First-principles data

Q: What does DFT-HSE06 give for SrLa$_{2}$SnO$_{6}$ [R$\bar{3}$, #148]?
A: The calculated direct gap E$_{g}$,dir is 5.875 eV and the hole eff. mass (directional harmonic avg.) is 1.127 m_e.

Q: What does HSE06+D3 give for C3H12AlN [R3m] (at 3 GPa)?
A: The calculated direct gap E$_{g}$,dir is 6.818 eV.

Q: What does PBE0@PBE give for LaSO [Cmce, #64] (-3.6% biaxial strain parallel to (010), zero out-of-plane strain)?
A: The calculated direct gap E$_{g}$,dir is 4.049 eV.

Q: What does DFT-HSE06 give for sodium chromate [R$\bar{3}$, #148] (+1% isotropic strain within the (0001) plane)?
A: The calculated direct gap E$_{g}$,dir is 4.419 eV.

Q: What does DFT-r2SCAN give for Ag$_{4}$HgGe$_{2}$S$_{7}$ [Cc, #9]?
A: The calculated direct gap E$_{g}$,dir is 0.993 eV.

Experimentally, TaO2 (P42/mnm) has a band gap of 0.3 eV (film, spectroscopic ellipsometry).
Q: What does DFT-HSE06 give for tantalum dioxide [I4$_{1}$/a, #88] ([110], [001] shear strain component = +3%)?
A: The calculated direct gap E$_{g}$,dir is 1.549 eV, the energy difference ΔE with respect to the unstrained lattice is 3.449 meV per atom and the shearing stress (τ) is 3.159 GPa.

Q: What does TASK give for LuInCu$_{2}$Te$_{4}$ [P2/m, #10]?
A: The calculated direct gap E$_{g}$,dir is 0.511 eV.

Task: estimate the DFT-HSE06 result for PbCuSbTe$_{3}$ [P2$_{1}$/m, #11] (keeping the BaCuSbTe$_{3}$ lattice).
Answer: calculated direct gap E$_{g}$,dir 1.206 eV

Task: estimate the DFT (LDA) result for CS2 [P42/mnm] (+2.25% biaxial strain in the (001) plane, other dimensions held).
Answer: calculated direct gap E$_{g}$,dir 2.618 eV

Experimentally, unstrained Zn3P2 (P42/nmc) has a band gap of 1.5 eV (300 K, direct).
Task: estimate the DFT-r2SCAN result for alpha-Zn3P2 [P42/nmc] (+2.4% uniaxial strain along [001]).
Answer: calculated direct gap E$_{g}$,dir 0.697 eV

As measured, unstrained TeO2 (alpha-TeO2 (paratellurite), P41212) has a smallest direct gap of 3.79 eV (powder, diffuse reflectance spectroscopy).
Q: What does DFT-PBEsol give for γ-tellurium dioxide (-2% axial strain in the [001] direction)?
A: The calculated direct gap E$_{g}$,dir is 2.929 eV.

Q: What does B1WC give for Ba$_{4}$CaTe$_{5}$ [R$\bar{3}$m, #166]?
A: The calculated direct gap E$_{g}$,dir is 2.880 eV.